Computed values

TlAs3O8 [P-3] by r2SCAN => ion-clamped dielectric constant (r²SCAN) 3.40
tetragonal SrGaAlS₄ [P4/nbm, tetragonal] by r2SCAN+U, at the ground state's structure => Ce(III) 5d level depth below E_C (est.) 0.68 eV
cubic RhTe₂ [Pa3̄, cubic] by r2SCAN => mean atomic volume 22.9 Å^3/atom; vs lab value: volume = 22.27 Å³/atom (diffraction)
tetragonal MgIn₂Te₄ [I4̄, tetragonal], (102) facet by r2SCAN+rVV10 => surface formation energy 0.51 J/m²
orthorhombic NaScTiO₄ [Pmc2₁, orthorhombic], (010) facet by r2SCAN => surface formation energy 0.94 J/m²
MgPd7As2 [I4/mmm], (001) surface, slab: large by learned potential, on a structure that it relaxed and DFT didn't => E_ads(H) from an ML potential on its own relaxed geometry without DFT relaxation -0.44 eV, E_ads(S) from an ML potential on its own relaxed geometry without DFT relaxation -1.071 eV, hydrogen adsorption energy minus sulfur adsorption energy from a machine-learning force field (MLFF), on an MLFF-optimised structure not optimised by DFT 0.63 eV
tetragonal Cu₂BeSnTe₄ [I4̄, tetragonal], (101) facet by r2SCAN => surface formation energy 0.41 J/m²
tetragonal Ba₂ErO₃Br [P4/nmm, tetragonal], no spin by r2SCAN => formation energy per atom -3.21 eV/atom
triclinic Li₆MgNi₇O₁₆ [P1̄, triclinic] by r2SCAN => mean atomic volume 8.8 Å^3/atom
tetragonal HfRh₂Au [P4/mmm, tetragonal] by r2SCAN (remark: the magnetic order is undecided) => site magnetic moment (max.) 0.23 μB, spontaneous magnetization 0.08 T, magnitude of the spin polarization at the Fermi level 34 %, E(lowest non-FM order) − E(FM) 3 meV per magnetic atom
orthorhombic GaSbO₄ [Cmmm, orthorhombic] by derived from HSE06, and from the study of doping limits (r2SCAN, against HSE06's band edges) => separation of the n-type and p-type Fermi-level pinning energies 1.92 eV
triclinic Mg₇In₈CrF₄₀ [P1̄, triclinic] by r2SCAN => density 4.28 g/cm3, decomposition energy (negative if stable) 35 meV/atom, E_coh per atom 4.41 eV/atom